Computed values

Stillinger-Weber (force field) gives Cd<sub>3</sub>Zn<sub>2</sub>STe<sub>4</sub> (space group Cm) a G<sub>H</sub> of 22.50 GPa, an E<sub>Hill</sub> of 58.70 GPa, a ν<sub>H</sub> of 0.305, a polycrystalline longitudinal elastic wave velocity v<sub>l</sub> of 3.764 km/s, an aggregate shear-wave velocity V<sub>S</sub> of 1.995 km/s and a Debye temperature from elastic constants of 214.4 K.
optPBE-vdW predicts that MgAuIn (space group F-43m) has a heat of formation of -0.41 eV per atom.
HSE predicts that Nb<sub>6</sub>VPt (space group Pm-3) has an average volume per atom of 17.0 Å³ per atom.
r²SCAN predicts that SrLaZn<sub>2</sub>Ga<sub>2</sub> (space group P-3m1) has a heat of formation of -0.53 eV per atom.
MACE-MPA-0 (machine-learned potential) predicts that RuIrNi<sub>2</sub>Al<sub>4</sub> (space group Pmm2) (remark: doubtful: the cell is unstable against strain in DFT) has a G<sub>H</sub> of 88.63 GPa, an E<sub>Hill</sub> of 230.6 GPa, a ν<sub>H</sub> of 0.301, a polycrystalline longitudinal elastic wave velocity v<sub>l</sub> of 6.103 km/s, an aggregate shear-wave velocity V<sub>S</sub> of 3.257 km/s and a Debye temperature from elastic constants of 462.1 K.
Measurements on CsMgCl3 (P63/mmc) find a band gap of 8.5 eV. DD-r²SCANH predicts that hexagonal CsMgCl3 (space group P63/mmc) has a calculated min. direct gap of 8.641 eV.
GGA-PBEsol gives CaZn<sub>5</sub>O<sub>6</sub> (space group C222) (remark: doubtful) an ε(0) of 9.5.
r²SCAN gives AuCu (space group Pmma) a DOS near E<sub>F</sub> (about ±0.2 eV) of 0.268 states/eV per atom, a Fermi-surface average of v<sub>F</sub> of 10.86 10⁵ m/s and an energy relative to the I41/amd phase of -17.02 meV per atom.
PET-OMat-S (machine-learned potential) gives V<sub>2</sub>Ni (space group Fmmm) (remark: without LO-TO splitting) a highest-frequency Γ mode without LO–TO splitting of 281 1/cm.
OFR2 predicts that Ti2VPd (space group P42/mmc) has a heat of formation of -0.28 eV per atom.
GGA-PBEsol gives Pb2CaMoO6 (space group C2/m) a compression modulus of 107 GPa.
GGA-PBEsol gives GaAl4P3As2 (space group R3m) (remark: without LO-TO splitting) a highest-frequency Γ mode without LO–TO splitting of 451 1/cm.